DFT results

* Cd2Si2AsP3 [C2]: r2SCAN+rVV10 formation energy -0.25 eV/atom
* orthorhombic Cs1 Se3 Tb1 Zn1 [Cmcm, no. 63]: r2SCAN+rVV10 volume 29.8 Å³/atom [measured: volume 29.93 Å³/atom (153 K, diffraction)]
* Cu2MgSnTe4 [I-42m]: hybrid DFT (HSE06) calculated least direct gap 0.93 eV
* Hf2S3 [C2/m]: DFT (r2SCAN) volume 19.7 Å³/atom
* CsTbCdTe3 [Cmcm]: r2SCAN+rVV10 shear modulus 15 GPa, Young's modulus 36 GPa
* cubic Er1 Tl7(110) surface [Fm-3m, no. 225]: r2SCAN+rVV10 surface energy 0.66 J/m2
* trigonal Pt2 Se3 Tl1 [P-3m1, no. 164]: r2SCAN with spin-orbit coupling band gap by r2SCAN with spin-orbit coupling 0.30 eV
* BeSnP2 [I-42d]: hybrid DFT (HSE06) calculated least direct gap 1.74 eV, calculated band gap with spin-orbit coupling 1.60 eV, density 4.00 g/cm³, energy above competing phases 14 meV/atom
* Ag2BeSnS4 [I-4]: hybrid DFT (HSE06) complexity factor of the holes in HSE06 1.9, hole mass in HSE06, in the lightest direction 0.99 mₑ, hole mass in HSE06, in the heaviest direction 1.24 mₑ, least vertical distance from the holes' band to the next, near its edge, in HSE06 0.18 eV, assured complexity factor of the holes in HSE06 1.6, assured density-of-states mass of the holes in HSE06 1.46 mₑ
* orthorhombic Ge2 K2 O6 Zn1(110) surface [C2221, no. 20]: DFT (r2SCAN) ionization potential 5.35 eV
* Sb2TeSe2 [R-3m]: optB86b-vdW volume 28.9 Å³/atom [measured: Sb2TeSe2 (R3m): volume 28.79 Å³/atom (diffraction)]
* tetragonal Ge2 In1 Y2 [P4/mbm, no. 127]: DFT (r2SCAN) mean energy of a set of vacancies 0.81 eV